Computed values

AgI in P63mc (P63mc before relaxation) was studied in DFT (LDA), where its calculated band gap equals 1.2 eV. When AgI (wurtzite, P63mc) is measured, the band gap is 2.8 eV (300 K).

Hf3SiO8 in Immm (biaxially strained by -2.25% in the (100) plane) was studied in LAK, where its mean electron mass equals 1.01 electron masses.

Within PET-OMAD-S+D3(BJ) (machine-learned potential), W2InCuO8 in P2 (under uniaxial strain of +1% in the [001] direction) is found to have a volume of 11 Å³ per atom. Experimentally, unstrained W2InCuO8 (C2/c) has a volume of 11.68 Å³/atom (diffraction).

RhRu in C2/m (biaxially strained by -1.6% in the (100) plane) was studied in DFT-PBE, where its density of states within about 0.2 eV of the Fermi level equals 1.137 states/eV per atom, its mean Fermi velocity equals 5.162 10⁵ m/s, its energy relative to the unstrained cell equals 15.91 meV/atom and its mean in-plane stress, positive in tension equals -11.56 GPa.

Ge3N4 in I-43d (external pressure of 4 GPa) was studied in DFT-PBEsol, where its lattice constant a equals 6.761 Å, its density equals 5.886 g/cm³, its mean distance to the nearest neighbour equals 1.838 Å, its shortest distance from Ge to its first shell of neighbours equals 1.838 Å, its longest distance from Ge to its first shell of neighbours equals 1.838 Å and its change in volume equals -2.026 %. In the lab, Ge3N4 (hexagonal) at ambient pressure shows a density of 5.25 g/cm³ (powder, 298 K).

Within r2SCAN+rVV10, PbCoH3 in Cmcm (external pressure of 4 GPa) is found to have a volume of 10 Å³ per atom.

Within DFT-PBEsol, ordered Sr0.5Ca0.5ZrO3 in P4/mmm (remark: doubtful: it includes the strain energy of another functional's geometry) is found to have an energy of formation of -3.3 eV per atom.

Al3RhRu4Ti2 in P4mm (biaxially strained by -0.75% in the (110) plane) was studied in PET-OMAD-S (machine-learned potential), where its volume equals 13 Å³ per atom.

Within DFT-PBEsol, ordered AgTa0.5Nb0.5O3 in R3 is found to have a hole mass (harmonic mean over directions) of 1.765 m_e.

HfSiO4 in I-4m2 was studied in MACE-MPA-0 (machine-learned potential), where its energy of formation equals -3.1 eV per atom. Experimentally, HfSiO4 (I41/amd) has a formation enthalpy of -2050 kJ/mol (powder, 298 K, drop solution calorimetry).

SnCdCu2O4 in C2/m (biaxially strained by +0.75% in the (001) plane) was studied in DFT-r2SCAN, where its longest distance from Sn to its first shell of neighbours equals 2.131 Å and its strain normal to the (001) plane equals -0.804 %.

Within DFT-PBEsol, chalcopyrite ZnSnAs2 in I-42d is found to have a volume of 25 Å³ per atom. As measured, ZnSnAs2 (I-42d) has a volume of 25.04 Å³/atom (diffraction).

Within rigid-ion Morse (force field), Ruddlesden–Popper Ti2Sr3O7 (biaxially strained by +2% in the (001) plane) is found to have an energy relative to the unstrained cell of 6.494 meV/atom and a mean in-plane stress, positive in tension of 3.817 GPa.

Within PBE+D3(BJ), ordered MgSn0.5Si0.5O3 in R3 is found to have a bulk modulus of 165 GPa.

ordered W0.75Mo0.25O3 in Pmm2 (biaxially strained by +1.5% in the (001) plane) was studied in DFT-PBE, where its longest distance from W to its first shell of neighbours equals 1.935 Å and its strain normal to the (001) plane equals -1.428 %.

scrutinyite-type SnO2 was studied in DFT-PBE, where its mean electron mass equals 0.16 electron masses. Experimentally, SnO2 (P42/mnm) has an electron mass of 0.3 m_e (density-of-states).